First-principles data

## tetragonal RhNi2Cu2Al5 (P4mm), biaxially strained by -1% in the (001) plane
r²SCAN results
lattice strain perpendicular to the (001) planes: 1.303 %

## Rb2ReF6 (P-3m1), on the lattice of K2ReF6
GGA-PBEsol results
mean nearest-neighbour (NN) spacing: 2.140 Å
mean Rb-site bond distance (CN = 12): 2.893 Å

## SrZn2Sb2 (P-3m1), +1.2% uniaxial strain along [1-100]
r²SCAN results
unit-cell parameter a: 4.549 Å
c: 7.710 Å
calculated density: 5.593 g/cc
mean nearest-neighbour (NN) spacing: 2.838 Å
shortest Zn–neighbor distance in the first coordination shell: 2.711 Å
longest Zn bond length in the first coordination shell: 2.792 Å
observed: unstrained SrZn2Sb2 (P-3m1): a = 4.503, c = 7.721 Å (polycrystal)

## CrAu3 (P63/mmc), spins up-down-up-down
WC results
calculated band gap: 0.0 eV

## trigonal Mg3Cd2BeSe6 (P3m1)
GGA-PBEsol results
calculated smallest valence-to-conduction band gap at the same k-point: 1.246 eV

## rhombohedral Y5O (R-3m)
GGA-PBEsol results
remark: without LO-TO splitting
highest optical phonon frequency at Γ: 337 1/cm

## orthorhombic Zr6FeIn5 (Immm)
HSE results
electronic DOS in a window of about ±0.4 eV centered on the Fermi energy: 0.535 states/eV per atom
near-E_F spin polarization: 15.46 %
largest atomic spin magnetic moment: 3.065 μ_B

## rhombohedral Nb3W3Ga2 (R32), biaxially strained by +1% in the (11-20) plane
r²SCAN results
electronic DOS in a window of about ±0.2 eV centered on the Fermi energy: 0.973 states/eV per atom

## triclinic Fe3As2O8 (P-1), biaxially strained by +1% in the (001) plane
PET-OMat-S (machine-learned potential) results
atomic volume: 14 Å3/atom

## trigonal PdAg3Au3In5 (P3m1), in the unit cell of PdNi3Au3In5
HSE results
electronic DOS in a window of about ±0.4 eV centered on the Fermi energy: 0.304 states/eV per atom

## orthorhombic SnBr2 (Pnma), +3% uniaxial strain parallel to [001]
rSCAN results
electron band mass: 0.85 m0

## monoclinic Si2H2Cl4 (P2_1/c), pressure: 4 GPa
SevenNet-0+D3(BJ) (machine-learned potential) results
atomic volume: 18 Å3/atom

## hexagonal SnZnSeTe (P6_3mc)
AK13 results
calculated smallest valence-to-conduction band gap at the same k-point: 1.620 eV

## In4Al2N5As (P3m1)
DFT-LDA results
electronic DOS in a window of about ±0.4 eV centered on the Fermi energy: 0.188 states/eV per atom

## tetragonal Sr2HfO4 (I4/mmm), pressure: 15 GPa
HSE results
elastic stiffness constant C33: 358.5 GPa
elastic stiffness constant C44: 66.37 GPa
Hill-averaged Poisson ratio: 0.298
longitudinal wave velocity of the polycrystalline aggregate: 6.704 km/s
speed of sound (shear waves, polycrystal): 3.599 km/s
Debye temperature from elastic wave velocities: 498.6 K

## monoclinic Ga3Al2P4Sb (Cm)
PET-OMat-S (machine-learned potential) results
Debye temperature from elastic wave velocities: 387.6 K

## tetragonal La2AsBi (P4/mmm)
MACE-MPA-0 (machine-learned potential) results
bulk modulus B_0: 52 GPa

## rhombohedral Cr2Te3 (R-3)
AM05 results
net magnetic moment μ: 1.2 μB/atom
observed: CrTe1.5 (alloy, P-31c): saturation moment per atom 0.72 μB (5 K, magnetisation isotherm)

## trigonal GaAl2P2As (P3m1)
HSE results
calculated smallest valence-to-conduction band gap at the same k-point: 2.224 eV
harmonic average of the effective mass of holes over crystal directions: 0.281 m0

## orthorhombic SrScS2 (Imma), P-1 atomic arrangement
r²SCAN results
atomic volume: 22 Å3/atom

## orthorhombic Na2InGaS4 (Amm2)
r²SCAN results
remark: doubtful
harmonic average of the effective mass of holes over crystal directions: 1.678 m0

## La3Cu4Sn4 (I-43m)
SevenNet-l3i5 (machine-learned potential) results
atomic volume: 23 Å3/atom

## β-InSe (P6_3/mmc), (0001) in-plane biaxial strain of +2%, no out-of-plane cell relaxation
r2SCAN+D3(BJ) results
ΔE vs. the undeformed cell: 6.391 meV/atom
mean in-plane normal stress in the tension-positive convention: 1.700 GPa

## orthorhombic HCl (Pnma), pressure: 6 GPa
HSE06+D3 results
atomic volume: 14 Å3/atom
observed: HCl (Cmc21) at ambient pressure: volume 19.77 Å³/atom (diffraction)